DFT (r2SCAN) gives HfTa5Sn2 (P-4m2) a V/N of 19.0 Å³ per atom.
rVV10 gives Cu₂InAlTe₄ (I4̄, no. 82) a calculated band gap of 0.46 eV.
SevenNet-l3i5 (machine-learned potential) gives SrMg₂Pt (R3m, no. 160) a C44 of 13.26 GPa, a Poisson's ratio νH in the Hill approximation of 0.340, an aggregate compressional wave velocity VP of 3.441 km s⁻¹, a polycrystalline shear wave velocity of 1.693 km s⁻¹ and an elastic-constant Debye temperature TD of 189.8 K.
PET-MAD-S 1.6+D3(BJ) (machine-learned potential) gives MgNbOsGa (F-43m) an aggregate compressional wave velocity VP of 5.473 km s⁻¹, a polycrystalline shear wave velocity of 2.864 km s⁻¹ and an elastic-constant Debye temperature TD of 384.8 K.
SevenNet-0 (machine-learned potential) predicts that PdNiAuSn (I-4m2) has a Hill shear modulus of 10.25 GPa, a Young's modulus (Voigt–Reuss–Hill average) of 29.99 GPa, a C11 of 143.2 GPa, a C12 of 127.2 GPa, a C13 of 131.4 GPa and a C33 of 148.5 GPa.
evGW0@r²SCAN gives Zn₂TiSnO₆ (R3, no. 146) a calculated band gap of 4.94 eV.
TPSS predicts that SnGe3 (P-4m2) (+1% biaxial strain in the (001) plane, other dimensions held) has an average DOS within approximately ±0.2 eV of the Fermi level of 0.071 states/eV per atom, a strain energy of 2.043 meV/atom and an avg. in-plane stress (+ = tension) of 1.171 GPa.
vdW-DF3-opt2 predicts that AuGaTe₂ (I4̄2d, no. 122) has an E_form of -0.15 eV atom⁻¹.
DFT (PBEsol) predicts that CdZnSi₂SbP₃ (P1, no. 1) has an E_form of -0.14 eV atom⁻¹.
r²SCAN+rVV10 gives HgZn₄S₂Se₃ (R3m, no. 160) a V/N of 22.4 Å³ per atom.
As measured, unstrained MgGeO3 (R-3) has a volume of 9.67 Å³/atom (diffraction). hybrid DFT (HSE06) gives ilmenite-type MgGeO₃ (under biaxial strain of -1.5% in the (101̄0) plane) a V/N of 9.5 Å³ per atom.
hybrid DFT (HSE06) predicts that V3CuN (Pm-3m) has an E_form of -0.49 eV atom⁻¹.